Calculated properties

r2SCAN+D3(BJ) predicts that HLi (Fm-3m, No. 225) (external pressure of 5 GPa) has a V/N of 7.0 A^3/atom. Experimentally, HLi (Fm-3m) at ambient pressure has a volume of 8.45 Å³/atom (diffraction).

PBEsol gives BN (F-43m) a unit-cell parameter a of 3.607 Å, a calculated density of 3.512 g/cc and a mean nearest-neighbour distance of 1.562 Å. Experiment gives BN (F-43m) a = 3.615 Å (zinc blende, high-pressure form) and a density of 3.48 g/cm³ (cubic, zincblende, theoretical density).

WC gives zinc-blende HgTe (external pressure of 6 GPa) a calculated bandgap energy of 0.00 eV. Measurements on HgTe (zincblende, F-43m) at ambient pressure find a band gap of 0.0 eV (298 K, zero-gap, direct).

r2SCAN+rVV10 gives As2Cd (I4_122, No. 98) ((001)-plane biaxial strain: -2.4%) a calculated minimum direct band gap of 1.007 eV.

PBE0@PBE gives AlBaHSi (P3m1, No. 156) (-2.4% uniaxial strain parallel to [0001]) a calculated minimum direct band gap of 2.285 eV.

rev-vdW-DF2 gives rock-salt NZr (Fm-3m, No. 225) a mean density of states in a window of roughly ±0.2 eV centred on EF of 0.338 states/eV per atom, a mean Fermi velocity ⟨vF⟩ of 10.07 10⁵ m/s, an unscreened plasma energy averaged over polarisation directions of 8.742 eV and a direction-averaged resistivity scaling figure of merit (ρ0λ) of 6.718 10⁻¹⁶ Ω m². As measured, NZr (Fm-3m) has a plasma energy of 8.07 eV (at room temperature, by spectroscopic ellipsometry, on an epitaxial film).

PBEsol predicts that CuAu-ordered Ga2AsP (P-4m2) has a V/N of 21.3 A^3/atom.

PBEsol gives AsNbSi (P4/nmm, No. 129) (external pressure of 4 GPa) a ΔV/V0 of -2.264 %.

rSCAN predicts that C2HfSi (P3m1, No. 156) (+3% uniaxial strain parallel to [1-100]) (remark: doubtful) has a direction-averaged hole mass mh (harmonic mean) of 0.945 m_0.

HSE06@PBE predicts that AsB2Sb (R3m, No. 160) (+0.75% uniaxial strain parallel to [0001]) has a calculated minimum direct band gap of 2.197 eV.

PBEsol predicts that rock-salt TiN (Fm-3m) (at 1.5 GPa) has a V/N of 9.2 A^3/atom. As measured, TiN (Fm-3m) at ambient pressure has a volume of 9.49 Å³/atom (diffraction).

PBEsol gives wurtzite BP ((11-20)-plane biaxial strain: +1.6%) a unit-cell parameter a of 3.215 Å, a lattice constant c of 5.359 Å, a calculated density of 2.920 g/cc, a mean nearest-neighbour distance of 1.963 Å, a shortest center-to-vertex distance in the B coordination polyhedron of 1.963 Å and a maximum first-shell bond length around boron of 2.002 Å. When unstrained BP (cubic, F-43m) is measured, the density is 2.97 g/cm³ (theoretical density).

PBEsol predicts that B1 CaS ((001)-plane biaxial strain: +1.5%) has a ν (Hill average) of 0.211, a polycrystalline longitudinal sound velocity of 6.440 km s⁻¹, a polycrystalline transverse sound velocity of 3.898 km s⁻¹ and an elastic Debye temperature θD of 451.8 K.

PBEsol predicts that InN2Sc (P4/mmm, No. 123) (external pressure of 3 GPa) has a unit-cell parameter a of 3.205 Å, a lattice constant c of 4.582 Å, a calculated density of 6.627 g/cc, a mean nearest-neighbour distance of 2.266 Å, a shortest center-to-vertex distance in the N coordination polyhedron of 2.266 Å and a maximum first-shell bond length around nitrogen of 2.291 Å.

PW91 predicts that HfWMoC3 (P3m1) has a mean density of states in a window of roughly ±0.2 eV centred on EF of 0.474 states/eV per atom.

HSE06@PBE gives zinc-blende GaP ((001) in-plane biaxial strain of +1%, no out-of-plane cell relaxation) a calculated bandgap energy of 2.18 eV. Experimentally, unstrained GaP (cubic, F-43m) has a band gap of 2.26 eV (300 K).